Calculated properties

When Cs₂Zn₃S₄ (Ibam) is calculated with r2SCAN+rVV10, the theoretical band gap is 3.49 eV.

Measurements on BaCuScS3 (Cmcm) find a band gap of 2.06 eV (powder, diffuse reflection spectroscopy). We ran HSE06 hybrid DFT on BaCuScS₃ (Cmcm) and found that its theoretical band gap is 1.76 eV.

When Ba₃Hf₂O₇ (I4/mmm) (start: r²SCAN) is calculated with GW (G0W0@r2SCAN), the theoretical band gap is 5.69 eV.

When Bi₂InS₄I (C2/m) is calculated with HSE06 hybrid DFT, the theoretical band gap is 2.04 eV.

When Ag24RuSb7O32 (P1) is calculated with HSE06 hybrid DFT, the theoretical band gap is 1.18 eV.

We ran HSE06 hybrid DFT on Ba₄InI₃ (P2/c) and found that its theoretical band gap is 0.00 eV.

When VMoO₂ (Pc) is calculated with r2SCAN+U, the theoretical band gap is 0.19 eV.

When alpha-SrCN₂ is calculated with evGW0, the theoretical band gap is 6.21 eV.

When AgAlO2 (orthorhombic β, Pna21) is measured, the band gap is 2.95 eV. We ran DD-r2SCANH with spin-orbit coupling on AgAlO2 (P63/mmc) and found that its theoretical band gap is 3.40 eV.

When Mg₅CdS₆ (P31m) is calculated with HSE06 hybrid DFT, the theoretical band gap is 4.11 eV.

In experiments on In6S7 (P21/m), the band gap is 0.64 eV (single crystal, electrical conductivity and Hall coefficient against temperature). We ran DD-RSH-CAM with spin-orbit coupling on In₆S₇ (P2₁/m) and found that its theoretical band gap is 0.93 eV.

In the lab, Ba2WO5 (Pnma) shows a band gap of 3.9 eV (powder, UV-vis diffuse reflectance). We ran DD-r2SCANH with spin-orbit coupling on Ba₂WO₅ (Pnma) and found that its theoretical band gap is 5.16 eV.

We ran HSE06 hybrid DFT on La₂ZnO₄ (P4₂/ncm) and found that its theoretical band gap is 3.10 eV.

We ran r2SCAN meta-GGA on Hf2TlC (P63/mmc) (no spin) and found that its theoretical band gap is 0.00 eV.

We ran HSE06 hybrid DFT on MgGeTeO₆ (P3̄1c) and found that its theoretical band gap is 4.73 eV.

When ordered Mg₀.₇₅Zn₀.₂₅O (Pm3̄m) is calculated with an optimally tuned hybrid with spin-orbit coupling, the theoretical band gap is 5.70 eV.